Simulation summary

- VOCl [Pmmn, no. 59]: rVV10 volume 16 Å³ per atom [observed: volume 16.44 Å³/atom (diffraction)]
- Er2CdS4 [Fd-3m]: PBE volume 25 Å³ per atom [observed: volume 24.42 Å³/atom (diffraction)]
- barium tin sulfide (BaSn<sub>2</sub>S<sub>5</sub>) [Pccn, no. 56]: PBEsol volume 25 Å³ per atom [observed: volume 25.21 Å³/atom (293 K, diffraction)]
- CsTi3Bi5 [P6/mmm]: LAK volume 33 Å³ per atom
- defect chalcopyrite ZnGa<sub>2</sub>S<sub>4</sub> [I-4, no. 82]: BEEF-vdW volume 22 Å³ per atom
- Na2CdGe2Se6 [Cc]: HSEsol volume 27 Å³ per atom [observed: volume 27.11 Å³/atom (296 K, diffraction)]
- monoclinic NiP2 [C2/c]: PBE+U volume 15 Å³ per atom [observed: volume 14.59 Å³/atom (diffraction)]
- NaNO2 [Imm2]: PBEsol, at 300 K with vibrations, on the crystal relaxed again in that volume 14 Å³ per atom [observed: volume 13.83 Å³/atom (diffraction)]
- Ho-Au compound HoAu<sub>2</sub> [I4/mmm, no. 139]: HSE06 volume 21 Å³ per atom [observed: volume 20.15 Å³/atom (diffraction)]
- aluminum nitride (AlN) [F-43m, no. 216]: PBE volume 11 Å³ per atom [observed: AlN (P63mc): volume 10.43 Å³/atom (diffraction)]
- neodymium boride (NdB<sub>4</sub>) [P4/mbm, no. 127]: rev-vdW-DF2 volume 11 Å³ per atom [observed: volume 10.56 Å³/atom (diffraction)]
- defect chalcopyrite HgIn<sub>2</sub>Se<sub>4</sub>: BEEF-vdW volume 31 Å³ per atom [observed: volume 28.00 Å³/atom (diffraction)]